DFT results

1. V2FeGaN (P4/mmm): PET-OMat-S (machine-learned potential) formation enthalpy -0.52 eV/atom
2. Si: DFT (r2SCAN) B0 98 GPa [lab value: bulk modulus 98 GPa (diamond)]
3. FeSn2TaO8 (Immm): DFT-PBEsol (remark: not the ground state) formation enthalpy -1.92 eV/atom
4. Ag2HgPbS2Te2 (C2), +2% uniaxial deformation along [010], cell otherwise fixed: DFT (r2SCAN) average nearest-neighbour interatomic distance 2.623 Å, minimum first-shell distance around Pb 2.601 Å, maximum distance from Pb to its first-shell neighbors 2.914 Å
5. Co2AlSn2 (P-3m1): MACE-MPA-0 (machine-learned potential) softest optical mode frequency at q = 0 (negative if unstable) 113.7 cm⁻¹
6. CdHg3S4 (R3m): GAM V/N 27.8 A^3/atom
7. epsilon-FeSi (P2_13), pressure: 12 GPa: DFT-PBEsol (remark: without LO-TO splitting) highest optical phonon frequency at Γ 514 cm⁻¹ [lab value: FeSi (cubic, P213) at ambient pressure: highest zone-centre phonon 466 cm⁻¹ (single crystal, 20 K, infrared reflectivity with Kramers-Kronig analysis)]
8. Bi3InS6 (Cmc2_1): optB88-vdW (remark: doubtful: it includes the strain energy of another functional's geometry) formation enthalpy -0.63 eV/atom
9. Cs2Cu2ZrTe4 (P2), C222 order with 50% unlike pairs: SG4 (remark: doubtful: it includes the strain energy of another functional's geometry) total energy with respect to the C222 configuration with 100% unlike-atom pairs 64.50 meV atom⁻¹
10. Na4MgSi2Se6 (C2), -2% uniaxial strain along [100]: B1WC calculated direct gap Eg,dir 3.790 eV [lab value: unstrained Na4MgSi2Se6 (C2): band gap 2.85 eV (UV-vis-NIR diffuse reflectance)]
11. AuSbS (C2/m): DFT (r2SCAN) density of states N(E) averaged over approximately EF ± 0.2 eV 0.201 states/eV per atom
12. Hf2ZrNbS8 (P3m1): r2SCAN+D3(BJ) density of states N(E) averaged over approximately EF ± 0.4 eV 0.213 states/eV per atom
13. Ta3NbRu3Co (Amm2): BEEF-vdW density of states N(E) averaged over approximately EF ± 0.2 eV 0.893 states/eV per atom
14. ZnSnSeTe (Amm2): LDA (VWN) density of states N(E) averaged over approximately EF ± 0.2 eV 0.421 states/eV per atom, average vF 6.447 10⁵ m/s
15. AuIn2SnBi (P3m1): BLYP density of states N(E) averaged over approximately EF ± 0.2 eV 0.505 states/eV per atom
16. CsAuTe (Cmcm): hybrid DFT (HSE06) formation enthalpy -0.80 eV/atom